Crystal	Symmetry	System	experimental value	Method	Remark	Result
ZrSe$_2$I$_2$	-	P incorporated on the Se sublattice (site 1 of 2) in a sheet, 1 in 12	-	HSEsol	-	computed largest energy gap near the Fermi level 1.070 eV; computed energy of the lowest unoccupied state relative to the highest occupied state 1.070 eV; total magnetic moment per cell 1 μ_B; largest atomic spin magnetic moment 0.170 μ_B
hexagonal bismuth phosphate	P3$_1$21	As incorporated on the P sublattice, 1 in 6	BiPO4 (P21/c): optical gap 3.8 eV (from a Tauc plot for an indirect gap, at an unstated temperature, by diffuse reflectance, on a powder)	r2SCANh	-	computed largest energy gap near the Fermi level 5.357 eV; computed energy of the lowest unoccupied state relative to the highest occupied state 5.357 eV
SrZnBiH	P3m1	neutral Sr vacancy, 36-atom cell	-	HSE06 hybrid DFT	-	computed largest energy gap near the Fermi level 1.016 eV; computed energy of the lowest unoccupied state relative to the highest occupied state 0.000 eV
Ga$_2$S$_2$Te	I4$_1$md	I incorporated on the S sublattice, 1 in 16	-	TM	-	computed largest energy gap near the Fermi level 1.550 eV; computed energy of the lowest unoccupied state relative to the highest occupied state 0.000 eV
two-layer pseudowollastonite (calcium metasilicate)	-	vanadium incorporated on the Si sublattice (site 1 of 2), 1 in 6	-	r2SCAN meta-GGA	doubtful	computed largest energy gap near the Fermi level 2.474 eV
GaTaO4	Pbcn	-	GaTaO4 (P2/c): band gap 4.61 eV (powder, diffuse reflectance)	DD-RSH-CAM	-	computed largest energy gap near the Fermi level 5.838 eV; computed energy of the lowest unoccupied state relative to the highest occupied state 5.838 eV
Ge$_5$Si$_{11}$	Cm	Pb incorporated on the Si sublattice (site 11 of 11), 1 in 22	-	r2SCAN+SOC	-	computed largest energy gap near the Fermi level 0.480 eV; computed energy of the lowest unoccupied state relative to the highest occupied state 0.480 eV
AlB$_3$N$_4$	P$\bar{4}$3m	-	-	HSE06 hybrid DFT	-	computed largest energy gap near the Fermi level 4.968 eV; computed energy of the lowest unoccupied state relative to the highest occupied state 4.968 eV
mercury tungstate	C2/c	Ga incorporated on the Hg sublattice, 1 in 4	-	r2SCAN meta-GGA	-	computed largest energy gap near the Fermi level 2.586 eV; computed energy of the lowest unoccupied state relative to the highest occupied state 0.000 eV
Sr3In2As4	C2/m	neutral Sr vacancy (5-fold site), 27-atom cell	-	DD-RSH-CAM	-	computed largest energy gap near the Fermi level 0.559 eV; computed energy of the lowest unoccupied state relative to the highest occupied state 0.000 eV
InGa$_3$Al$_2$P$_6$	C222	-	-	r2SCAN+D3(BJ)	-	computed largest energy gap near the Fermi level 1.859 eV; computed energy of the lowest unoccupied state relative to the highest occupied state 1.859 eV
KAgCl$_3$	C2/c	-	-	HSE06 hybrid DFT	-	computed largest energy gap near the Fermi level 3.363 eV; computed energy of the lowest unoccupied state relative to the highest occupied state 0.000 eV
Ca$_2$Ga$_2$O$_5$	Ima2	P incorporated on the O sublattice (6-fold site), 1 in 20	-	HSE06 hybrid DFT	-	computed largest energy gap near the Fermi level 1.812 eV; computed energy of the lowest unoccupied state relative to the highest occupied state 1.812 eV; total magnetic moment per cell 1 μ_B; largest atomic spin magnetic moment 0.380 μ_B
In$_3$GaP$_2$As$_2$	R3m	-	-	HSE06 hybrid DFT	-	computed largest energy gap near the Fermi level 0.675 eV; computed energy of the lowest unoccupied state relative to the highest occupied state 0.675 eV
B6N5P	Pmm2	neutral P vacancy, 48-atom cell	-	r2SCAN+D3(BJ)	-	computed largest energy gap near the Fermi level 2.446 eV; computed energy of the lowest unoccupied state relative to the highest occupied state 0.000 eV
RbNiInCl6	P312, #149	-	-	HSE06 hybrid DFT	-	computed largest energy gap near the Fermi level 4.662 eV; computed energy of the lowest unoccupied state relative to the highest occupied state 4.662 eV; largest atomic spin magnetic moment 1.702 μ_B